1. lead hafnium niobium oxide (Pb2HfNbO6) [#225]: LDA (remark: doubtful: it includes the strain energy of another functional's geometry) formation energy -2.6 eV per atom
2. SnSi2O6 [C2]: HSE06@PBE computed band gap 5.2 eV
3. PbSiP2 [R3m], -0.8% biaxial strain in the (0001) plane: HSE06 computed band gap 0.5 eV
4. rock salt yttrium nitride [#225], uniaxial ε_[110] = +1.6%, ε_⊥ = 0: B3LYP computed smallest direct gap 2.066 eV [measured: unstrained YN (Fm-3m): smallest direct gap 1.45 eV (powder, optical absorption edge)]
5. ordered Sn0.5Ge0.5O2 [#65], +1.5% equibiaxial strain in (010): PBE (remark: without LO-TO splitting) highest zone-center phonon frequency 721 cm⁻¹
6. potassium lutetium sulfide [#166], pressurized to 2 GPa: PBE mean electron effective mass 0.51 electron masses
7. LaTaO4 [P-4m2]: PBEsol computed smallest direct gap 2.612 eV
8. PtAgCu2 [R3m], on the lattice of NiAgCu2: PBEsol resistivity times mean free path, ρλ (in the basal plane) 7.153 10⁻¹⁶ Ω m², resistivity times mean free path, ρλ (along c) 11.33 10⁻¹⁶ Ω m²